Computed values

| compound | symmetry | functional | V/N [A^3/atom] | lab value |
|---|---|---|---|---|
| cubic GaTiO3 | Pm-3m | DFT-PBEsol | 11.2 | - |
| wurtzite GaAs | - | DFT-PBE | 24.0 | GaAs (F-43m): volume 22.59 Å³/atom (diffraction) |